Computed values

vdW-DF-cx run on trigonal AgCu2 intermetallic (P-3m1, no. 164) finished: V/N = 13.4 Å3/atom
PBE+D3(BJ) run on Nb3MoS7Se (P3m1), +1.5% biaxial strain in the (0001) plane, other dimensions held (remark: doubtful) finished: average DOS within approximately ±0.4 eV of the Fermi level = 0.541 states/eV per atom
DFT-PBE run on trigonal Zn2Cd4S3Se3 (P3m1, no. 156) finished: calculated smallest direct gap = 0.595 eV
r²SCAN+rVV10 run on As (Cmce), at 0.5 GPa (remark: doubtful: it relaxed to a cell whose proportions differ from the given one's by over 8%) finished: V/N = 23.2 Å3/atom; vs experiment: As (Cmce) at ambient pressure: volume 22.13 Å³/atom (diffraction)
GW (G0W0 from PBE) run on tetragonal SnGeO4 (I-4m2, no. 119) finished: calculated smallest direct gap = 3.113 eV
DFT-PBE run on Co3NiSi8 (I4/mmm), +1.5% uniaxial strain along [110], other dimensions held finished: mean NN distance = 2.327 Å, smallest first-neighbour distance of cobalt = 2.324 Å, maximum distance from Co to its first-shell neighbors = 2.336 Å
vdW-DF-cx run on B-type yttrium oxide finished: calculated E_gap = 4.03 eV; vs experiment: Y2O3 (Ia-3): band gap 5.6 eV (approximate)
r²SCAN+rVV10 run on triclinic MoTe4Br (P-1, no. 2), under an applied pressure of 1 GPa finished: V/N = 29.4 Å3/atom
DFT-PBE run on GaB5N5P (P3m1), +2.4% biaxial strain in the (0001) plane, other dimensions held finished: total energy per atom referenced to zero strain = 15.98 meV/atom, half-trace of the in-plane stress tensor (compression negative) = 13.47 GPa
MACE-MPA-0 (machine-learned potential) run on Pb2ZrTiO6 (P4mm) finished: shear modulus (VRH average) = 19.35 GPa, Hill Young's modulus E_H = 52.27 GPa, C11 = 203.6 GPa, C12 = 59.36 GPa, C13 = 64.75 GPa, C33 = 39.87 GPa; vs experiment: PbZr0.5Ti0.5O3 (alloy): shear modulus 30 GPa (ceramic, sample possibly porous)
PET-MAD-S 1.6 (machine-learned potential) run on monoclinic Hg4SSe2Te (Pm, no. 6) finished: enthalpy of formation = -0.22 eV/atom
DFT-r2SCAN run on BSb (boron antimonide), ultrathin sheet finished: lowest zone-center optical phonon frequency (negative if imaginary) = 91.41 cm⁻¹
DFT (LDA) run on orthorhombic Ti4CN3 (Pmmm, no. 47) finished: lowest zone-center optical phonon frequency (negative if imaginary) = 191.7 cm⁻¹
vdW-DF-cx run on ilmenite sodium antimonate (R-3, no. 148) finished: calculated E_gap = 2.80 eV; vs experiment: band gap 3.6 eV (ilmenite)
DFT-PBE run on tetragonal gallium aluminum phosphide Ga2AlP3 (I-4m2, no. 119), -2.4% equibiaxial strain in (001), other strain components zero (remark: without LO-TO splitting) finished: highest Γ-point phonon frequency = 461 cm⁻¹
rev-vdW-DF2 run on monoclinic PdPtSe3S (P2_1, no. 4) finished: smallest first-neighbour distance of palladium = 2.440 Å, maximum distance from Pd to its first-shell neighbors = 2.461 Å